First-principles data

PET-OMAD-S (machine-learned potential) gives RuLiGa2 (Fm-3m, #225) a V/N of 13.4 A^3/atom. As measured, it has a volume of 14.03 Å³/atom (diffraction).
MACE-MPA-0 (machine-learned potential) predicts that MnFe2Ni9 (Cmmm) (-0.8% biaxial strain in the (001) plane) has a V/N of 11.2 A^3/atom.
PET-OMat-S (machine-learned potential) predicts that Ti2Ga (P63/mmc, #194) (under an applied pressure of 5 GPa) has a V/N of 15.6 A^3/atom. In experiments on Ti2Ga (P63/mmc) at ambient pressure, the volume is 16.15 Å³/atom (diffraction).
PBE predicts that BaNCSCl (P21/m) (+1.5% uniaxial strain along [010]) has a V/N of 24.3 A^3/atom. In experiments on unstrained BaNCSCl (P21/m), the volume is 23.32 Å³/atom (diffraction).
PET-OMat-S (machine-learned potential) gives TiNb2N3 (I4/mmm, #139) (-2% [110] uniaxial strain) a V/N of 10.5 A^3/atom.
r2SCAN predicts that W2MoCrC4 (Pmm2) (Pmm2 order with 22% unlike pairs) has a V/N of 10.0 A^3/atom.
PBE gives W3CrB8 (P3m1) a V/N of 8.9 A^3/atom.
PET-MAD-S 1.6 (machine-learned potential) gives NbNi9Al2 (P4/mmm, #123) a V/N of 11.3 A^3/atom.
PET-OMAD-S (machine-learned potential) predicts that LaSc3N4 (Cmmm) (P-1 order) has a V/N of 12.9 A^3/atom.
MACE-MPA-0 (machine-learned potential) predicts that Y3AlN4 (R-3m) has a V/N of 13.2 A^3/atom.
r2SCAN+D3(BJ) gives Al2Ge4O11 (P-1) (+0.5% uniaxial strain along [010]) a V/N of 13.5 A^3/atom.
PBE gives Na2Be3S4 (P-6m2, #187) (+2.4% (0001) biaxial strain) a V/N of 21.0 A^3/atom.